DFT results

KSrBrI2 in Cmcm, #63
functional: HISS
theoretical largest energy gap near the Fermi level: 5.069 eV
theoretical gap between the highest occupied and lowest unoccupied levels: 5.069 eV

Cd5HgS4Te2 in P1
functional: LC-ωPBE
theoretical largest energy gap near the Fermi level: 5.627 eV
theoretical gap between the highest occupied and lowest unoccupied levels: 5.627 eV

β-trigermanium tetranitride, Ru substituting for Ge, 1 in every 12 substituted
functional: DFT (LDA)
remark: doubtful
theoretical largest energy gap near the Fermi level: 0.655 eV

MgZn6Se5Te2 in R3m, #160, neutral Se vacancy (site 1 of 5), 42-atom supercell
functional: B1WC
theoretical largest energy gap near the Fermi level: 1.249 eV
theoretical gap between the highest occupied and lowest unoccupied levels: 1.249 eV

ScCr2AlS6 in R3, #146, neutral Al antisite on the Cr site (site 2 of 2), 30-atom supercell
functional: evGW0@r2SCAN
theoretical largest energy gap near the Fermi level: 2.509 eV
theoretical gap between the highest occupied and lowest unoccupied levels: 2.509 eV

B4PAsSb2 in I-42m, #121
functional: DFT-HSE06
theoretical largest energy gap near the Fermi level: 1.311 eV
theoretical gap between the highest occupied and lowest unoccupied levels: 1.311 eV

Rb2CuCl2Br2 in P2_1/c, #14, Ga substituting for Cu, 1 in every 4 substituted
functional: Hartree-Fock
remark: doubtful
theoretical largest energy gap near the Fermi level: 9.452 eV
theoretical gap between the highest occupied and lowest unoccupied levels: 9.452 eV
experiment: undoped Rb2CuCl2Br2 (Cmce): optical gap 1.88 eV (powder, called the band gap by the source)

InGa2AlP4 in P1
functional: TASK
theoretical largest energy gap near the Fermi level: 1.247 eV
theoretical gap between the highest occupied and lowest unoccupied levels: 1.247 eV